[r2SCAN+rVV10] Ag2ZnSeBr2 (Cmc2_1, #36): cell volume per atom = 26.5 Å3/atom
[r2SCAN+rVV10] Rb2LuF4 (rubidium lutetium fluoride) (I4/mmm, #139): cell volume per atom = 27.1 Å3/atom
[r²SCAN] intermetallic Y2Co (C2/m, #12): cell volume per atom = 25.0 Å3/atom
[r²SCAN] AgTiS2 (silver titanium sulfide) (P6_3/mmc, #194): cell volume per atom = 19.2 Å3/atom
[r²SCAN] intermetallic VRh4Zn2In (P4/mmm, #123): cell volume per atom = 14.1 Å3/atom
[r²SCAN] intermetallic CaMgPt (P-62m, #189): cell volume per atom = 21.6 Å3/atom
[r²SCAN] Zr2CuAuGa2 (P3m1): cell volume per atom = 17.6 Å3/atom
[r²SCAN] Ti4Pt2O (Fd-3m): cell volume per atom = 14.3 Å3/atom
[r2SCAN+U] cubic CaMn7O12: cell volume per atom = 10.1 Å3/atom; vs measured: CaMn7O12 (R-3): volume 9.98 Å³/atom (diffraction)
[r²SCAN] Am2Ru2O7 (americium ruthenium oxide) (Fd-3m, #227): cell volume per atom = 12.4 Å3/atom
[r²SCAN] Ba4LaTiNb3O15 (P3m1): cell volume per atom = 13.9 Å3/atom
[r²SCAN] YGeSb (Cmcm, #63): cell volume per atom = 24.2 Å3/atom
[r²SCAN] intermetallic ScIrZn2 (Pmmn, #59): cell volume per atom = 15.2 Å3/atom
[r2SCAN+rVV10] Cs3Ca2I2Br5 (I4/mmm, #139): cell volume per atom = 40.2 Å3/atom
[r2SCAN+U+rVV10] Tl2Fe2Cl7 (thallium iron chloride) (Cm, #8): cell volume per atom = 29.9 Å3/atom
[r2SCAN+rVV10] InGe6Se8 (R-3, #148): cell volume per atom = 25.2 Å3/atom
[r²SCAN] Li4ZrNbTe2O12 (P1, #1): cell volume per atom = 10.7 Å3/atom
[r²SCAN] YCr4C4 (I4/m): cell volume per atom = 10.8 Å3/atom
[r²SCAN] intermetallic Mg2Ag5Au5 (C2/m, #12): cell volume per atom = 17.4 Å3/atom
[r²SCAN] Ni2GaAl3 (P-4m2): cell volume per atom = 14.9 Å3/atom
[r2SCAN+rVV10] C12H12Ho2N2O16 (P-1, #2): cell volume per atom = 9.7 Å3/atom; vs measured: volume 10.04 Å³/atom (298 K, diffraction)
[r2SCAN+U] V3O2F6 (P-1, #2): cell volume per atom = 11.6 Å3/atom
[r²SCAN] GdCuTeS (P2_1/c, #14): cell volume per atom = 22.0 Å3/atom
[r2SCAN+U] Na5Ce3O8 (sodium cerium oxide) (R-3m, #166): cell volume per atom = 14.5 Å3/atom
[r²SCAN] intermetallic YMo2 (Fd-3m, #227): cell volume per atom = 19.8 Å3/atom
[r²SCAN] MgIr2Al2 (P4/mbm): cell volume per atom = 15.1 Å3/atom
[r²SCAN] RhPd14Ga (Amm2): cell volume per atom = 14.8 Å3/atom
[r²SCAN] ScMgAu2Si2 (scandium magnesium gold silicide) (P-6m2, #187): cell volume per atom = 17.5 Å3/atom
[r²SCAN] intermetallic V3W5 (Im-3m, #229): cell volume per atom = 14.8 Å3/atom
[r²SCAN] Tm9Fe10Ge10 (Immm): cell volume per atom = 17.4 Å3/atom; vs measured: volume 17.19 Å³/atom (diffraction)
[r²SCAN] intermetallic La2NiGa12 (P4/nbm, #125): cell volume per atom = 18.9 Å3/atom; vs measured: volume 19.11 Å³/atom (298 K, diffraction)
[r²SCAN] intermetallic Nb2Ni3Ru3 (Pmmm, #47): cell volume per atom = 13.3 Å3/atom